DFT results

## CuCrSnS4 (Imma)
GGA-PBE results
formation energy per atom: -0.53 eV/atom

## thorium nickel ruthenium boride (ThNiRuB2) (No. 15)
r²SCAN results
formation energy per atom: -0.53 eV/atom

## Cu2GeSe3 (copper germanium selenide) (No. 6)
GGA-PBE results
formation energy per atom: -0.18 eV/atom
measured: Cu2GeSe3 (Cc): formation enthalpy = -173.9 kJ/mol (powder, 298 K, EMF with a solid Cu+ electrolyte)

## intermetallic Zr2VCr2Al (No. 63)
r²SCAN results
formation energy per atom: -0.11 eV/atom

## Mn2Ga (P4/nmm)
r²SCAN results
formation energy per atom: -0.10 eV/atom

## cesium gallium telluride (Cs3GaTe3) (No. 189)
r2SCAN+rVV10 results
formation energy per atom: -1.07 eV/atom

## ScNbO4 (scandium niobate) (No. 119)
r²SCAN results
formation energy per atom: -3.32 eV/atom

## MgBe3O4 (Pmn21)
r²SCAN results
formation energy per atom: -2.90 eV/atom